C5H7N3OS2 (P-1): theory against experiment

Volume. Calculations give 10.2 Å³/atom with r2SCAN+rVV10. Measurements give 10.95 Å³/atom (293 K, diffraction).